Computed values

RbCsMgBrCl3 in I4mm | DFT-r2SCAN | atomic volume 31.5 Å3/atom
Pt5Sn in C2/m | PET-MAD-S 1.6 (machine-learned potential) | atomic volume 16.0 Å3/atom
ordered Ba0.5Ca0.5NiSi in P4mm | OFR2 | density of electronic states g(E) within roughly 0.4 eV on either side of the Fermi level 0.704 states/eV per atom
magnesium hafnium fluoride (MgHfF6) in R-3 | DFT-r2SCAN (remark: doubtful) | harmonic average of the effective mass of holes over crystal directions 3.440 mₑ
Mg2V2O7 in P-1, -1% biaxial strain in the (010) plane | DFT-PBEsol | atomic volume 11.9 Å3/atom [lab value: unstrained Mg2V2O7 (P-1): volume = 12.13 Å³/atom (diffraction)]
V2MoRu in P4/mmm | DFT-r2SCAN | atomic volume 13.8 Å3/atom
Ti3NbCu2 in P4/mmm | DFT-PBEsol | Drude ħω_p (rms average over x, y and z) 4.232 eV | Drude plasma frequency for light polarized in the basal plane 4.563 eV | Drude plasma energy ħω_p along the c axis 3.477 eV | (ρλ)_avg over directions 7.800 10⁻¹⁶ Ω m² | (ρλ)_ab 6.406 10⁻¹⁶ Ω m² | ρλ figure of merit for c-axis transport 13.81 10⁻¹⁶ Ω m²
gold cadmium aluminum selenide (AuCd2AlSe4) in I-42m | PET-MAD-S 1.6 (machine-learned potential) | E_f -0.67 eV per atom